Calculated properties

DFT (r2SCAN) run on CrVO4-type VPO4 (Cmcm), (001) surface finished: surface energy = 1.10 J/m2
DFT (r2SCAN) run on Mg₃Ti₁₃C₈ (Pm-3m) finished: volume = 13.5 Å³/atom
DFT (r2SCAN) run on Ni₃Pd (P4/nmm) finished: largest atomic moment = 0.88 μB, magnetisation = 0.62 T, size of the spin polarisation at Fermi level = 74 %, lead of parallel spins over the best other order = 4 meV per magnetic atom; vs observed: Ni0.75Pd0.25 (alloy, Fm-3m): saturation moment per atom 0.59 μB
the study of doping limits (r2SCAN, against HSE06's band edges) run on CuBeGaSe₃ (Cm) finished: n-type doping limit below the conduction-band bottom = 0.91 eV, p-type doping limit above the valence-band top = -0.20 eV
DFT (r2SCAN) run on Ta₂V₄O₁₅ (P4/n) finished: net moment = 0.00 μB/atom
r2SCAN+rVV10 run on Rb₂HgCd₂Te₄ (I222), neutral vacancy on the Cd sublattice (V_Cd), at the Cd-rich extreme finished: defect formation energy = 1.62 eV
DFT (r2SCAN) run on L12 ZrIr₃ (Pm-3m) finished: mean energy of a set of vacancies = 2.98 eV
DFT (r2SCAN) run on TaGaSb (P4/nmm) finished: energy of formation = -0.17 eV/atom
r2SCAN+rVV10 run on spinel CdSc₂S₄ finished: density = 3.55 g/cm³, energy above competing phases = -22 meV/atom, cohesive energy = 4.98 eV/atom
DFT (r2SCAN) run on Lu₇ScHf₆N₁₄ (R-3) finished: shear modulus = 176 GPa, Young's modulus = 421 GPa
DFT (r2SCAN) run on RbNi₁₂CuZn₉Sb₂ (Pmm2) (remark: the magnetic order is undecided) finished: largest atomic moment = 0.58 μB, magnetisation = 0.03 T, size of the spin polarisation at Fermi level = 27 %, lead of parallel spins over the best other order = 0.0 meV per magnetic atom
RPBE run on ZrAl₁₂ (R-3) finished: adsorption energy of N by RPBE = -1.21 eV
RPA, on RPBE's structures run on Pd₃As₂(010) surface (Ibam) finished: adsorption energy of OH in the RPA = 0.31 eV, adsorption energy of O in the RPA = 1.36 eV, adsorption energy of O less that of OH in the RPA = 1.05 eV
DFT (r2SCAN) run on ordered Sr₀.₇₅Ca₀.₂₅O (Pm-3m) finished: volume = 16.4 Å³/atom
DFT (r2SCAN) run on Mg6ScHf5N12 (P2/m) finished: volume = 11.2 Å³/atom
r2SCAN+U+rVV10 run on LuCuO₂(01-12) surface (R-3m) finished: surface energy = 1.04 J/m2
r2SCAN+U run on Mg₃₀CdFeO₃₂ (P4/mmm), neutral vacancy on the O sublattice (V_O), at the O-rich extreme finished: defect formation energy = 5.72 eV
DFT (r2SCAN) run on LaRuOsSi₂ (P4/nmm) finished: net moment = 0.00 μB/atom
r2SCAN+rVV10, without spin-orbit coupling, averaged at 300 K, over all directions run on Ca3Pb4Se7 (R3) finished: mean hole mass = 0.54 mₑ
DFT (r2SCAN) run on Pr₈CoV₃O₁₆(AsO₄)₄ (I-42m) finished: energy of formation = -2.73 eV/atom
r2SCAN+rVV10 run on Co₃Se₄ (tricobalt tetraselenide) (P-3m1), (0001)-oriented surface finished: work function = 5.68 eV
an estimate of Ce³⁺'s light (r2SCAN+U ΔSCF and a learned potential's force constants, scaled to measurement) run on Cs₇Ca₂H₁₁ (C2/m) finished: estimated energy of Ce³⁺'s 5d-4f emission = 1.79 eV
r2SCAN+D4 run on AlTe3 (P-3m1), (01-13) surface (remark: perhaps lowered by a distortion) finished: surface energy = 0.18 J/m2
r2SCAN+rVV10 run on BaMo₃Te₃ (P6₃/m) finished: volume = 25.9 Å³/atom
DFT (r2SCAN) run on CoPd₂ (P4/nmm) finished: volume = 13.7 Å³/atom
r2SCAN+rVV10 run on LiIn5Se8 (P-42m) finished: energy of formation = -0.77 eV/atom
DFT (r2SCAN) run on ScGa₃O₆ (R3) finished: energy of formation = -2.48 eV/atom
DD-r2SCANH with spin-orbit coupling run on Be₂PoTe (I-42d) finished: excess of the least direct gap over the band gap by DD-r2SCANH = 0.02 eV
DFT (r2SCAN) run on Zr₂BN (Cmcm), neutral vacancy on the N sublattice (V_N), at the N-rich extreme finished: defect formation energy = 4.05 eV
DFT (r2SCAN) run on Ba₄Ti₆O₁₃N (Fmm2) finished: net moment = 0.00 μB/atom
DFT (r2SCAN) run on V₆CN (P312) finished: net moment = 0.00 μB/atom
a fit to the RPA's screening (on r2SCAN's bands) run on NaAlS₂ (I-42d) finished: inverse range of the screening = 1.18 Å⁻¹